Simulation summary

| compound | symmetry | system | functional | result | measured |
|---|---|---|---|---|---|
| Bi<sub>2</sub>MgSnO<sub>6</sub> | R3 | - | r²SCAN, without spin-orbit coupling, over all directions | electron effective mass 0.76 mₑ | - |
| Ti<sub>3</sub>SnO<sub>8</sub> | Cmmm | - | DFT (r2SCAN) | ε<sub>∞</sub> 6.09; wavenumber of the lowest optical phonon at the Γ point -55 cm⁻¹; highest zone-centre vibrational frequency including the LO shift 801 cm⁻¹ | - |
| LaPd3Pt2 | P6/mmm | (30-31) surface | DFT (r2SCAN) | work function 4.17 eV | - |
| Rb<sub>2</sub>Se<sub>5</sub> | P2<sub>1</sub>2<sub>1</sub>2<sub>1</sub> | - | r²SCAN+rVV10 | shear modulus G 8 GPa; Young's modulus 22 GPa | - |
| Gd<sub>2</sub>GeB<sub>2</sub>O<sub>8</sub> | Pbcn | - | r²SCAN+U ΔSCF, scaled to measurement | est. first 4f-to-5d transition energy of Ce(III) in absorption 3.85 eV | - |
| Zr<sub>8</sub>Sn<sub>4</sub>CN<sub>3</sub> | P-3m1 | - | DFT (r2SCAN) | cell volume per atom 17.5 Å³/atom | - |
| GdVO4 | I41/amd | - | r²SCAN+U (on a learned potential's structures, which DFT didn't relax again where its forces were small, with any size correction from that potential's own relaxations) | activation barrier for interstitial hydrogen migration in three dimensions 0.602 eV | - |
| Hg2CdTe3 | Cmc21 | - | r²SCAN+rVV10 | net magnetization 0.00 μB per atom | - |
| Zr<sub>6</sub>N<sub>5</sub> | C2/m | - | r²SCAN, for its lowest face | E<sub>surf</sub> 1.56 J m-2; work function Φ 2.59 eV | - |
| Fe14AlGe | Cmmm | element: Fe | DFT (r2SCAN) | span of ⁵⁷Fe chemical isomer shifts among the iron sites 0.15 mm/s; ΔE<sub>Q</sub>(⁵⁷Fe) 1.03 mm/s | - |
| pseudowollastonite-type YSiO<sub>2</sub>N | C2/c | - | hybrid DFT (HSE06) | calculated E<sub>g</sub> (direct) 5.78 eV | - |
| pyrochlore La<sub>2</sub>Ti<sub>2</sub>O<sub>7</sub> | - | - | hybrid DFT (HSE06) | calculated E<sub>g</sub> 4.47 eV | La2Ti2O7 (P21): optical gap = 4.0 eV |
| La5RuTe4 | I4/m | - | DFT (r2SCAN) | minimum site-exchange energy of two unlike atoms -0.13 eV | - |
| La<sub>2</sub>Cu<sub>5</sub>Ga<sub>3</sub> | Ibam | - | DFT (r2SCAN) | theoretical density 7.42 g/cc; ΔE vs. competing phases 50 meV atom⁻¹; E<sub>coh</sub> 3.95 eV atom⁻¹; density of states at the Fermi energy 0.72 per eV per atom | - |
| Ca4Bi2O9 | P-3c1 | - | DFT (r2SCAN) | cell volume per atom 14.4 Å³/atom | - |
| Nb<sub>5</sub>N<sub>6</sub> | P6<sub>3</sub>/mcm | - | DFT (PBEsol) | cell volume per atom 10.9 Å³/atom | volume = 11.02 Å³/atom (diffraction) |
| Y<sub>20</sub>CrSi<sub>11</sub> | Amm2 | - | DFT (r2SCAN) | maximum on-site magnetic moment 3.81 μ_B; spontaneous magnetization 0.05 T; magnitude of the spin polarisation P at the Fermi energy 20 %; ferromagnetic stabilization energy relative to the lowest competing magnetic order 12 meV per magnetic atom | - |
| BaW<sub>2</sub>O<sub>6</sub> | Cmcm | - | hybrid DFT (HSE06) | maximum on-site magnetic moment 0.22 μ_B; spontaneous magnetization 0.09 T | - |
| ordered Hg<sub>0.75</sub>Zn<sub>0.25</sub>S | P-43m | Li interstitial | the study of a defect (r²SCAN+rVV10, against HSE06's band edges) | defect formation energy at mid-gap under the most favorable growth conditions -0.09 eV; interstitial E<sub>f</sub> at E<sub>F</sub> = E<sub>g</sub>/2 (elemental chemical potential) -2.12 eV | - |
| AlTi<sub>3</sub>N<sub>4</sub> | Pm-3m | dilute Be dopant | DFT (r2SCAN) | E<sub>sol</sub>(Be_N) 2.14 eV; heat of solution of beryllium on the nitrogen sublattice at the solubility limit 2.28 eV; relaxation volume of Be on the N site 5.0 Å3 | - |
| Mn<sub>2</sub>NbS<sub>6</sub> | C2/m | - | DFT (r2SCAN) | theoretical density 3.67 g/cc; ΔE vs. competing phases 53 meV atom⁻¹; E<sub>coh</sub> 4.28 eV atom⁻¹; density of states at the Fermi energy 0.31 per eV per atom | - |
| La<sub>3</sub>Ag<sub>4</sub>Si<sub>4</sub> | Immm | - | DFT (r2SCAN) | cell volume per atom 22.0 Å³/atom | - |
| Fe<sub>2</sub>Ni(001) | Cmcm | - | DFT (r2SCAN) | work function 4.55 eV | - |
| CoPd<sub>3</sub> | Pnma | - | DFT (r2SCAN) | shear modulus G 56 GPa; Young's modulus 152 GPa | - |